We ran PBE on tetragonal Ag6InSn [#123] (+2% equibiaxial strain in (100)) (remark: doubtful) and found that its electronic DOS in a window of about ±0.2 eV centered on the Fermi energy is 0.265 states/eV per atom.
When hexagonal Ni2Si is calculated with PBE, the calculated density is 7.307 g/cm³, the mean NN distance is 2.337 Å, the cell length a is 3.912 Å, the cell length c is 4.988 Å and the mean distance between the Ni site and its first-shell neighbors is 2.513 Å. Measurements on it find a density of 7.88 g/cm³ (θ, hexagonal, X-ray) and a = 3.797, c = 4.898 Å (NiAs type).
When cubic La2RuAlO6 [#225] is calculated with AM05, the electronic DOS in a window of about ±0.2 eV centered on the Fermi energy is 0.411 states/eV per atom.
We ran MACE-MPA-0 (machine-learned potential) on ZrV2Nb2N5 [Imm2] and found that its formation energy from the elements is -1.1 eV atom⁻¹.
When KLiSbNbO6 [R3] is calculated with SevenNet-l3i5+D3(BJ) (machine-learned potential), the bulk modulus B is 124 GPa.
When orthorhombic Zn3SSe2 [#36] (-4.5% (100) biaxial strain, out-of-plane dimension fixed) is calculated with PBE, the reciprocal of the direction-averaged inverse hole effective mass is 0.379 m_0.
When orthorhombic CaLaAuSi3 [#38] (-0.75% equibiaxial strain in (001)) is calculated with r2SCAN, the longest La–neighbour distance in the first coordination sphere is 3.306 Å and the out-of-plane strain normal to (001) is 0.425 %.
When trigonal InGaSe2 [#156] (+1.5% equibiaxial strain in (0001)) is calculated with GLLB-SC, the electron effective mass m* is 0.12 m_0.
We ran PBE on tetragonal VWN2 [#123] and found that its cell volume per atom is 10 Å3/atom.
When orthorhombic In2AlAs2Sb [#44] is calculated with LDA, the cell volume per atom is 28 Å3/atom.
We ran PBEsol on Sr3Co2O5Cl2 [I4/mmm] (+1% biaxial strain in the (001) plane) and found that its electronic DOS in a window of about ±0.4 eV centered on the Fermi energy is 0.569 states/eV per atom, its spin polarization near E_F is -67.73 %, its strain-induced change in total energy is 1.689 meV atom⁻¹ and its average of the two in-plane principal stresses (tension taken as positive) is 1.660 GPa.
We ran HSEsol on tetragonal Pb3SnTi2O9 [#99] and found that its calculated bandgap is 2.8 eV.
We ran PET-MAD-S 1.6 (machine-learned potential) on hexagonal K6MgTe4 [#186] and found that its formation energy from the elements is -1.3 eV atom⁻¹.
When monoclinic AuInO3 [#15] is calculated with SevenNet-0 (machine-learned potential), the Voigt–Reuss–Hill shear modulus is 32.37 GPa, the E_VRH is 83.73 GPa, the Voigt-Reuss-Hill Poisson ratio ν_VRH is 0.294, the polycrystalline longitudinal elastic wave velocity v_l is 3.631 km s⁻¹, the speed of sound (shear waves, polycrystal) is 1.962 km s⁻¹ and the θ_D^el is 269.2 K.
When rutile MnF2 is calculated with PBEsol, the maximum local spin moment is 4.871 μB. When it is measured, the ordered moment is 5 μB (rutile, for Mn).
We ran HSE06 on trigonal NiAs2O6 [#162] and found that its net magnetization is 0.2 μ_B/atom.
We ran rev-vdW-DF2 on orthorhombic Sn2AsI [#26] and found that its electronic DOS in a window of about ±0.2 eV centered on the Fermi energy is 0.201 states/eV per atom.
When orthorhombic CoNi2B3 [#63] is calculated with BLYP, the electronic DOS in a window of about ±0.4 eV centered on the Fermi energy is 0.448 states/eV per atom and the E − E(Amm2 ordering) is 0.991 meV atom⁻¹.
When monoclinic Ti5SnN6 [#12] is calculated with PET-MAD-S 1.6 (machine-learned potential), the lowest optical phonon frequency at Γ (imaginary shown as negative) is 143.3 cm-1.
We ran rev-vdW-DF2 on cubic TiNbRuAl [#216] and found that its electronic DOS in a window of about ±0.2 eV centered on the Fermi energy is 1.336 states/eV per atom and its Fermi-surface average of v_F is 2.450 10⁵ m/s.
We ran optB88-vdW on monoclinic Ni4SiGe3 [#6] (-1% [001] uniaxial strain) and found that its electronic DOS in a window of about ±0.2 eV centered on the Fermi energy is 0.279 states/eV per atom.
When DyCoO3 [Pnma] is calculated with PBE+U, the cell length a is 5.467 Å, the b lattice parameter is 7.410 Å and the cell length c is 5.165 Å. Experiment gives it a = 5.41, b = 7.397, c = 5.17 Å (diffraction, on the paper's own axes).
When a sheet of Zr2VWTe8 is calculated with r2SCAN (remark: not the ground state; doubtful), the net magnetization is 0.2 μ_B/atom.
We ran r2SCAN on monoclinic AgCu4NiSn2 [#6] and found that its cell volume per atom is 15 Å3/atom.
We ran LDA on cubic Li3SrAlTe4 [#215] (+2% equibiaxial strain in (001)) and found that its electron effective mass m* is 0.30 m_0.
We ran PBE on ZrNbN2 [P-6m2] (+3.6% uniaxial strain along [11-20], other dimensions held) and found that its electronic DOS in a window of about ±0.2 eV centered on the Fermi energy is 0.444 states/eV per atom, its Fermi-surface average of v_F is 4.013 10⁵ m/s, its strain-induced change in total energy is 21.27 meV atom⁻¹ and its axial stress under uniaxial loading (tensile positive) is 16.18 GPa.
When Na3Li3CdBr8 [C2/m] (+0.75% biaxial strain in the (100) plane) is calculated with PW91 (remark: doubtful), the reciprocal of the direction-averaged inverse hole effective mass is 1.512 m_0.
When Ge2Si3 [Imm2] is calculated with PBEsol, the calculated E_g (direct) is 0.288 eV.
We ran PBEsol on orthorhombic FeCoPtNi [#25] (uniaxial ε_[010] = +1.6%, ε_⊥ = 0) and found that its mean NN distance is 2.515 Å, its shortest center-to-vertex distance in the Fe coordination polyhedron is 2.521 Å and its longest Fe–neighbour distance in the first coordination sphere is 2.611 Å.
When orthorhombic Y2In3GaN6 [#25] (external pressure of 4 GPa) is calculated with PBE+D2, the electronic DOS in a window of about ±0.4 eV centered on the Fermi energy is 0.043 states/eV per atom.
When LiFe6P4 [P-6m2] is calculated with SevenNet-0 (machine-learned potential), the formation energy from the elements is -0.6 eV atom⁻¹.
When BaTiO3 [Pm-3m] (on the lattice of PbTiO3) is calculated with SevenNet-l3i5 (machine-learned potential) (remark: without LO-TO splitting), the highest-frequency Γ mode without LO–TO splitting is 488 cm-1. Measurements on unstrained BaTiO3 (tetragonal perovskite, P4mm) find a highest zone-centre phonon of 520 cm⁻¹ (powder, 300 K, Raman spectroscopy).